DFT (PBE) run on CuAu-ordered GaAlN2 (P-4m2) finished: mean atomic volume = 11.2 A^3/atom
MACE-MPA-0 (machine-learned potential) run on lead silicide (Pb2Si) (Imm2), +0.75% [100] uniaxial strain finished: mean atomic volume = 33.8 A^3/atom
DFT (PBE) run on hafnium zirconium oxide (HfZrO4) (P-4m2), biaxial ε_∥ = -2.25%, (001) plane finished: mean atomic volume = 11.0 A^3/atom
r2SCAN meta-GGA run on YGe3 (Cmcm), -3% biaxial strain in the (001) plane finished: mean atomic volume = 19.9 A^3/atom
PET-MAD-S 1.6 (machine-learned potential) run on alpha-Ti, biaxial ε_∥ = +1.5%, (0001) plane finished: mean atomic volume = 17.8 A^3/atom; vs observed: unstrained Ti (P63/mmc): volume 17.64 Å³/atom (diffraction)
EAM (force field) run on Ag (Fm-3m), at 2 GPa finished: mean atomic volume = 16.8 A^3/atom; vs observed: Ag (Fm-3m) at ambient pressure: volume 17.06 Å³/atom (diffraction)
PET-OMAD-S (machine-learned potential) run on Sc2Nb2AuCu intermetallic (Cm), biaxial ε_∥ = +1.5%, (001) plane finished: mean atomic volume = 18.0 A^3/atom
PET-MAD-S 1.6 (machine-learned potential) run on ZnGeN2 (Ima2) finished: mean atomic volume = 13.4 A^3/atom; vs observed: ZnGeN2 (Pna21): volume 11.40 Å³/atom (diffraction)
MACE-MPA-0+D3(BJ) (machine-learned potential) run on gallium aluminum selenide (Ga5Al3Se8) (P3m1) finished: mean atomic volume = 24.7 A^3/atom
DFT (PBE) run on R8 Si (R-3), +1% biaxial strain in the (0001) plane finished: mean atomic volume = 18.5 A^3/atom; vs observed: unstrained Si (Fd-3m): volume 20.02 Å³/atom (298 K, diffraction)
DFT (PBE) run on gallium aluminum oxide (Ga3AlO6) (Cm), pressurized to 10 GPa finished: mean atomic volume = 10.0 A^3/atom
MACE-MPA-0 (machine-learned potential) run on chromium vanadium silicide (Cr3VSi4) (R3) finished: mean atomic volume = 12.6 A^3/atom
DFT (PBEsol) run on tetragonal rutile VO2, biaxial ε_∥ = +1%, (001) plane finished: mean atomic volume = 9.8 A^3/atom; vs observed: unstrained VO2 (P42/mnm): volume 9.77 Å³/atom (diffraction)
rev-vdW-DF2 run on indium chloride (InCl) (Cmcm) finished: mean atomic volume = 29.5 A^3/atom; vs observed: InCl (P213): volume 29.56 Å³/atom (diffraction)
DFT (PBEsol) run on GaInNSb (Pmm2) finished: mean atomic volume = 20.7 A^3/atom
DFT (PBEsol) run on scandium gallium antimonide (ScGaSb2) (C222_1) finished: mean atomic volume = 22.8 A^3/atom
DFT-LDA run on magnesium cadmium telluride (MgCdTe2) (P4/mmm), -1.5% [001] uniaxial strain finished: mean atomic volume = 25.5 A^3/atom
PET-MAD-S 1.6+D3(BJ) (machine-learned potential) run on Mo2S3Se (P3m1), -2% [0001] uniaxial strain finished: mean atomic volume = 18.1 A^3/atom
revTPSS run on strontium hafnium zirconium oxide (Sr3HfZr2O9) (P4/mmm) finished: mean atomic volume = 14.3 A^3/atom
r2SCAN meta-GGA run on Si3C2Sn (P3m1), biaxial ε_∥ = +1.2%, (0001) plane finished: mean atomic volume = 16.1 A^3/atom
PET-MAD-S 1.6+D3(BJ) (machine-learned potential) run on spinel Sn3N4, pressurized to 6 GPa finished: mean atomic volume = 12.7 A^3/atom
DFT (PBEsol) run on cadmium zinc sulfide (CdZn4S5) (R3m), biaxial ε_∥ = +2.4%, (10-10) plane finished: mean atomic volume = 20.8 A^3/atom
PET-OMAD-S (machine-learned potential) run on PtInTl (F-43m) finished: mean atomic volume = 22.5 A^3/atom
DFT (PBEsol) run on Pd4GeSi3 (Pm) finished: mean atomic volume = 14.9 A^3/atom
PET-OMAD-S (machine-learned potential) run on face-centered cubic Pd, +0.5% [111] uniaxial strain finished: mean atomic volume = 14.6 A^3/atom; vs observed: unstrained Pd (Fm-3m): volume 14.71 Å³/atom (diffraction)
PET-OMat-S (machine-learned potential) run on Zn2SSe (P3m1) finished: mean atomic volume = 21.9 A^3/atom
r2SCAN+rVV10 run on Si2SeCTe5 (P3m1) finished: mean atomic volume = 24.6 A^3/atom
MEAM (force field) run on MnFeCo2Ni4 intermetallic (Pmm2) finished: mean atomic volume = 11.3 A^3/atom
SCAN run on CuPt-ordered In2PAs finished: mean atomic volume = 26.7 A^3/atom
rigid-ion Morse (force field) run on Ti4Ca2SrBaO12 (I4/mmm) finished: mean atomic volume = 11.9 A^3/atom
SevenNet-0 (machine-learned potential) run on RuNi (R-3m), -1% biaxial strain in the (0001) plane finished: mean atomic volume = 12.4 A^3/atom
DFT (PBEsol) run on AuAg intermetallic (P6_3/mmc) finished: mean atomic volume = 20.1 A^3/atom